Formula; Symmetry; Case; Method; Remark; Result; experiment
HgAs4; P212121; temperature: 300; Boltzmann equation in PET-MAD, on a structure that the potential relaxed and DFT didn't; -; "relative coherence contribution to the lattice thermal conductivity at 300 K (BTE, machine-learned potential) 9.61 %; Γ_4ph/Γ_total of heat-carrying modes (300 K, BTE, ML potential) 15.3 %; phonon mean free path at which the normalized cumulative κL reaches 0.5 (BTE with an MLFF, T = 300 K) 33.9 nm; a-axis lattice thermal conductivity at 300 K (BTE, machine-learned potential) 0.71 W/(m K); κL along b at 300 K (BTE, MLIP) 0.73 W/(m K); κL,c(300 K) from MLIP + phonon BTE 0.55 W/(m K)"; -
Ba5Nb4O15; P-3m1; -; DFT-HSE06; -; computed energy gap 4.14 eV; optical gap 3.91 eV (at an unstated temperature, from the onset of diffuse reflectance, on a powder)
LiMgCoB6; Pmma; spin-orbit: if heavy; linear response in r²SCAN; -; electron-phonon coupling strength from r²SCAN with any correction for spin-orbit interaction 0.44; -
KSbS2; C2/c; -; r²SCAN+rVV10; -; average volume per atom 26.5 A^3/atom; -
Ta3Te4; P63/m; -; r²SCAN+rVV10; -; "majority-minus-minority spin polarisation of the current 0.00 %; root mean square Fermi velocity 2.94 10⁵ m/s; smallest unscreened plasma frequency for any polarisation direction 0.63 eV; product of bulk resistivity and electron mean free path 40.9 10⁻¹⁶ Ω m²; best-axis ρλ product 15.0 10⁻¹⁶ Ω m²; ρλ along the worst axis 306.5 10⁻¹⁶ Ω m²"; -
Ir2Ga3; P-3m1; -; DFT-r2SCAN; -; "G-modulus 57 GPa; Young's modulus 155 GPa"; -
Sc2Ti3O9; C2/c; -; DFT-r2SCAN; -; average volume per atom 10.9 A^3/atom; -
zinc-blende Sn0.5Si0.5; -; -; DFT-HSE06; -; computed energy gap 1.09 eV; -
(0 0 1) InSCl surface; Pbca; -; DFT-r2SCAN; -; ionization potential (IP) 8.11 eV; -
ErPtGa5; P4/mmm; -; OFR2; -; average volume per atom 17.8 A^3/atom; -
Li2SrCa2Ge2Te4Se2; R-3m; -; r²SCAN+rVV10; -; net spin moment 0.00 Bohr magnetons per atom; -
VO(PO4); C2; -; r²SCAN+U; -; net spin moment 0.00 Bohr magnetons per atom; -
Ag2In4Se7; C2; -; r²SCAN+rVV10; -; "crystal density 5.59 g/cc; signed distance to the hull of all other phases (positive above) 0 meV atom⁻¹; cohesive energy 3.33 eV per atom"; -
SrAl2Te4; I422; -; DFT-HSE06; -; computed energy gap 2.15 eV; -
Si2Te; Cmcm; -; Meep, on r²SCAN+D4; -; "wire-grid PER at 365 nm 25.4 dB; 365 nm transmittance as a wire-grid polarizer 61 %"; -
K5Ni6O12; P1; -; r²SCAN+U; the magnetic order is undecided; "largest local moment 0.94 Bohr magnetons; magnetization 0.03 T; energy by which FM order is favored over the best competing order -18 meV per magnetic atom"; -